Simulation summary

crystal & symmetry & case & experiment & method & remark & result \\
\hline
Ga2InN3 & Pmn21 & - & - & HSE06 hybrid DFT & - & calculated energy gap 1.7 eV \\
Ba3Au2Zn2P4 & P-3m1 & Ag substituting for Zn, 1 in 8 & - & r2SCAN meta-GGA & - & DOS within ~0.4 eV of EF 0.083 states/eV per atom \\
MgRhY2 & P4/mmm & Cu_Mg defect, 1 out of 8 & - & PET-OMat-S (machine-learned potential) & - & substitution energy E_sub 0.2 eV \\
stannite copper cadmium tin selenide & I-42m & C_Se defect, 1 out of 16 & - & HSE06 hybrid DFT & doubtful: it includes the strain energy of another functional's geometry & substitution energy E_sub 5.5 eV \\
rubidium calcium trifluoride & P4/mbm & (1 0 0) surface, 12.5 Å thin film & - & r2SCAN meta-GGA & - & surface energy 0.6 J/m^2 \\
Co3CuNb2 & R-3m & neutral V_Nb defect, 24-atom cell, chemical potentials of the pure elements & - & DFT (PBEsol) & doubtful: the cells may be in different spin or electronic states, so their differences needn't come from the stated change & defect formation enthalpy ΔHf 2.5 eV \\
A15 PtTi3 & - & Y_Pt defect, 1 out of 8 & - & DFT (PBEsol) & - & substitution energy E_sub 4.6 eV \\
CaMoO4 & C2/m & - & CaMoO4 (I41/a): band gap = 3.87 eV (powder, optical band gap) & DD-r²SCANH & - & calculated largest spacing between adjacent energy levels near the Fermi level 7.342 eV; calculated gap between the highest occupied and lowest unoccupied levels 7.342 eV \\
Ge6MoWZr8 & I-42m & - & - & DFT (PBEsol) & - & DOS within ~0.4 eV of EF 0.610 states/eV per atom; Hill-averaged shear modulus GH 78.19 GPa; Young's modulus (Voigt–Reuss–Hill average) 200.7 GPa; maximum phonon frequency at Γ (simulation cell) 272.0 1/cm; E_mix (ref. Zr4MoGe3 and Zr4WGe3, both I4/mcm) -0.123 meV atom⁻¹; Poisson's ratio (Hill) 0.283 \\
AlBN2 & P3m1 & Si_B defect, 1 out of 9 & - & DFT (PBEsol) & - & net μ_spin per cell 1 Bohr magnetons; maximum local spin moment 0.112 Bohr magnetons \\
MgBeSe2 & Cm & Cl substituting for Se (next to 1 Be), 1 in 24 & - & r2SCAN meta-GGA & - & substitution energy E_sub 1.0 eV \\
Sc2Ti2Sn2N & I4/mmm & - & - & MACE-MPA-0 (machine-learned potential) & - & formation enthalpy -1.0 eV per atom \\
Ba2Cu3O6Tm & P4/mmm & (1 0 1) surface, 7.3 Å thin film & - & DFT (PBEsol) & - & vacuum work function 3.3 eV \\
NOTa & C2/m & (0 0 1) surface, 12.8 Å thin film & - & optB88-vdW & - & electron affinity χ 4.5 eV \\
CoFe & Pm-3m & - & saturation moment per atom = 2.5 μB (ordered CsCl type, 298 K, atomically ordered, approximate value) & DFT (PBEsol) & - & net magnetization 2.2 μB per atom \\
Ti2TaRu4Al & P4/mmm & Fe substituting for Ru, 1 in 16 & - & r2SCAN meta-GGA & - & substitution energy E_sub 1.3 eV \\